formula  space group  case  functional  remark  result  measured
CdMgSSe  Pmm2, no. 25  +0.8% biaxial strain parallel to (010)  DFT-r2SCAN  -  theoretical smallest direct gap 2.179 eV  -
HfSbY  P4/nmm, no. 129  -  PET-MAD-S 1.6 (machine-learned potential)  -  formation energy -0.87 eV/atom  -
CuRh2Zr  Fm-3m, no. 225  -  HISS+SOC  -  theoretical band gap 0.00 eV  -
BiCdIO2  I4mm, no. 107  -  DFT-PBEsol  -  onset of strong absorption (10 per μm) 2.772 eV; reflectance at 589 nm 27.24 %; refractive index at 589 nm 3.153; extinction coefficient at 589 nm 0.293; refractive index at 193 nm 1.392; extinction coefficient at 193 nm 1.769  -
Ba2O9V3  P21, no. 4  -  PET-OMat-S (machine-learned potential)  without LO-TO splitting  highest zone-center phonon frequency 889 cm-1  -
Cs2F5Zn  P4/mmm, no. 123  +2% biaxial strain parallel to (001)  DFT (LDA)  doubtful: the average over energy may be far from the value at the Fermi level itself, and can even change the other way  density of states within about 0.2 eV of the Fermi level 0.893 states/eV per atom  -
Ge4SSeTe2  R3m  -  DFT (LDA)  -  theoretical band gap 0.29 eV  -
La6PSbSe4  C2/m, no. 12  -  PET-OMat-S (machine-learned potential)  -  volume 29.4 Å³/atom  -
Rb5AuO2Te  P4/mmm  -  r2SCAN+D3(BJ)  -  theoretical smallest direct gap 1.509 eV  -
GeSiW2  Pmmm, no. 47  -  DFT-PBEsol  without LO-TO splitting  highest zone-center phonon frequency 335 cm-1  -
AuLuSi  P63mc, no. 186  -  rSCAN  -  volume 19.2 Å³/atom  AuLuSi (P-6m2): volume = 18.79 Å³/atom (diffraction)
Br2ClI3KRbZr  P1, no. 1  -  DFT-HSE06  -  highest zone-centre vibration of the computed cell 297.7 cm⁻¹; energy of mixing from Rb2ZrClI3Br2 and K2ZrClI3Br2 in the Cm structure 0.097 meV/atom  -